Simulation summary

crystal & space group & case & method & remark & result & expt. \\
\hline
trigonal AlGa3In2N6 & P3m1 & - & PBE+D3 & - & calculated smallest direct gap 0.498 eV & - \\
AlMn2B2 MAB phase & - & ε_[100] = -0.5%, uniaxial & PBE & - & longest distance from Al to its first shell of neighbours 2.285 Å; mean transverse strain 0.175 % & - \\
rhombohedral LaSr3Si8 & R32 & - & PBEsol & - & formation energy -0.47 eV/atom & - \\
rhombohedral Fe3CrO6 & R3 & -1% equibiaxial strain in (0001) & PET-OMat-S (machine-learned potential) & - & energy relative to the unstrained cell 2.302 meV/atom; mean in-plane stress, positive in tension -3.486 GPa & - \\
orthorhombic NbTaAsP & Imm2 & +1% equibiaxial strain in (100) & PBE & - & mean Fermi velocity 3.549 10⁵ m/s; energy relative to the unstrained cell 2.907 meV/atom; mean in-plane stress, positive in tension 2.925 GPa & - \\
Fe3Ni5Zn2 & P4/mmm & - & PBEsol & - & density of states within about 0.2 eV of the Fermi level 0.605 states/eV per atom; spin polarisation near the Fermi level -36.85 %; largest spin moment on one atom 2.695 μB & - \\
SnSi2Ge3 & I-4m2 & -1.5% biaxial strain in the (001) plane & PBE & - & lattice constant a 4.032 Å; lattice constant c 17.61 Å; density 4.556 g/cm³; mean distance to the nearest neighbour 2.464 Å; shortest distance from Sn to its first shell of neighbours 2.613 Å; longest distance from Sn to its first shell of neighbours 2.613 Å & - \\
trigonal ZrLa2Ca & P-3m1 & - & PET-OMAD-S (machine-learned potential) & - & formation energy 0.16 eV/atom & - \\
ScSbSeTe2 & - & isolated sheet, uniaxial strain ε_xx = +1%, x ∥ shortest lattice vector & PBE & - & energy relative to the unstrained cell 0.514 meV/atom; uniaxial stress, positive in tension 0.587 N/m & - \\
orthorhombic AuK2As & Cmcm & - & PBEsol & - & volume 28.8 Å³/atom & - \\
tetragonal Mn3Cd2MgTe6 & P4/mmm & under an applied pressure of 2 GPa & LDA & - & calculated band gap 0.00 eV & - \\
cubic AlLaO3 & - & under an applied pressure of 6 GPa & r²SCAN+D3(BJ) & - & volume 10.5 Å³/atom & AlLaO3 (Pm-3m) at ambient pressure: volume = 11.08 Å³/atom (diffraction) \\
monoclinic FeBaSi & P21/c & - & PBE & - & formation energy -0.13 eV/atom & - \\
orthorhombic ordered Hf0.75Zr0.25Se2 & Pmm2 & - & PBE & - & volume 24.0 Å³/atom & - \\
SnGe3Si12 & Cm & +1.6% biaxial strain in the (100) plane & HSE06@PBE & doubtful: the step to a band edge, which was taken from another method's bands, may not hold here & calculated smallest direct gap 0.965 eV & - \\
trigonal ordered MoS1.5Se0.5 & P3m1 & - & r²SCAN+rVV10 & - & calculated band gap 0.78 eV & MoS1.5Se0.5 (alloy, P63/mmc): optical gap = 1.79 eV (1 layer, photoluminescence) \\
rhombohedral Bi4Se3 & R-3m & - & PBEsol & - & formation energy -0.27 eV/atom & - \\
trigonal ZnCdSSe & P3m1 & -1% equibiaxial strain in (0001) & PBE & - & calculated band gap 0.69 eV & Cd0.5Zn0.5S0.5Se0.5 (wurtzite, P63mc): band gap = 2.43 eV (film, 300 K, optical transmission) \\
rhombohedral In4TeSe2S & R3m & - & LDA & doubtful: the gap is so narrow that the bands may be crossed or inverted & calculated band gap 0.09 eV & - \\
monoclinic SnHfGe4Si2O16 & C2/m & - & PBEsol & - & lattice constant a 8.876 Å; lattice constant b 5.833 Å; lattice constant c 10.01 Å; density 6.412 g/cm³; mean distance to the nearest neighbour 1.868 Å; β of the conventional cell 115.9 ° & - \\
CdHgZnS3 & P3m1 & - & PET-OMat-S+D3(BJ) (machine-learned potential) & - & volume 23.4 Å³/atom & - \\
monoclinic MnCdSe2 & Pm & +1% equibiaxial strain in (100) & PET-OMat-S (machine-learned potential) & - & energy relative to the unstrained cell 1.304 meV/atom; mean in-plane stress, positive in tension 0.743 GPa & - \\
AlNbO4 & Imm2 & +2% biaxial strain in the (001) plane & PBEsol & doubtful & hole mass (harmonic mean over directions) 3.008 m_e & - \\
tetragonal CuSe & P42/mmc & - & LDA & - & lowest optical phonon at the zone centre (negative if imaginary) 97.04 cm⁻¹ & - \\
orthorhombic ordered W0.5Mo0.5O3 & Pmma & ordered Pmma structure with 33% unlike-atom pairs & PBE & doubtful & density of states within about 0.4 eV of the Fermi level 0.046 states/eV per atom & - \\
CrPS4 & C2/m & -0.75% biaxial strain in the (001) plane & RPBE & - & calculated band gap 0.65 eV & unstrained CrPS4 (C2/m): optical gap = 1.4 eV (optical absorption edge) \\
HfTaN2 & Amm2 & +2% uniaxial strain along [001] & PBEsol & - & volume 11.0 Å³/atom & - \\
bcc Ta & - & - & r2SCAN & - & density of states at the Fermi level 1.219 states/eV per atom; mean Fermi velocity 6.340 10⁵ m/s; shear modulus (Hill average) 69.74 GPa; Young's modulus (Hill average) 187.8 GPa; elastic constant C11 279.8 GPa; elastic constant C12 165.0 GPa & shear modulus = 70 GPa, Young's modulus = 186 GPa (wire), C11 = 267 GPa (bcc, single crystal, 298 K), C12 = 161 GPa (bcc, single crystal, 298 K) \\
ZnSnO3 & R32 & -1.2% biaxial strain in the (0001) plane & PBE & - & volume 11.7 Å³/atom & - \\
cubic YRbCs2Cl6 & Fm-3m & - & GLLB-SC & - & calculated smallest direct gap 9.125 eV & - \\
trigonal NiKS6I & P312 & - & PBEsol & - & calculated band gap 0.00 eV & - \\
orthorhombic AgMo & Cmmm & - & PBE & without LO-TO splitting & highest zone-center phonon 197 cm-1 & - \\